## MgCN2 (space group R-3m), -1.5% biaxial strain in the (11-20) plane
mBJ results
remark: doubtful
conduction-band effective mass: 1.01 mₑ

## C14H10 (space group P2_1, no. 4)
r2SCAN+D3(BJ) results
volume per atom: 9.4 Å3/atom
observed: volume = 10.09 Å³/atom (diffraction)

## Ru9Pt (space group P-6m2), +1.8% shear strain between [1-100] and [11-20]
DFT-r2SCAN results
average distance from each atom to its closest neighbor: 2.626 Å
smallest first-neighbour distance of platinum: 2.694 Å
longest Pt–X distance (X = first-shell neighbor): 2.781 Å

## Hf2Ga3 (space group Cmcm, no. 63)
DFT-PBEsol results
a-axis length: 3.327 Å
unit-cell edge length b: 25.18 Å
c: 4.163 Å
crystal density: 10.78 g/cm³
average distance from each atom to its closest neighbor: 2.610 Å
smallest first-neighbour distance of hafnium: 2.786 Å

## CoWSb2 (space group P6_3/mmc, no. 194)
DFT-r2SCAN results
crystal density: 11.02 g/cm³
average distance from each atom to its closest neighbor: 2.584 Å
a-axis length: 3.739 Å
c: 12.11 Å
average distance from the Sb site to its 6 nearest neighbors: 2.641 Å

## Nb6V (space group R-3, no. 148), +1.5% equibiaxial strain in (0001)
DFT-r2SCAN results
εzz (z normal to the (0001) plane): -2.291 %

## CdHgSSe (space group P222_1, no. 17)
DFT (LDA) results
energy difference ΔE with respect to the Pmm2 ordered configuration: 0.119 meV/atom

## Cu2NiAl3 (space group P4/mmm, no. 123)
DFT-r2SCAN results
volume per atom: 12.4 Å3/atom

## Fe4Co3Ni (space group Pmmm)
PBEsol+DMFT results
largest long-lived d-shell local moment in the paramagnetic state: 2.310 μB
largest instantaneous d-shell magnetic moment: 2.616 μB

## CuNi5Al2 (space group I4/mmm, no. 139)
PBEsol+DMFT results
theoretical band gap: 0.00 eV

## UNi2Si2 (space group P4/nmm, no. 129)
PET-OMat-S (machine-learned potential) results
lowest zone-center optical phonon frequency (negative if imaginary): 64.87 cm-1

## K5H4F (space group R-3m, no. 166)
PET-MAD-S 1.6 (machine-learned potential) results
E_f: -0.82 eV per atom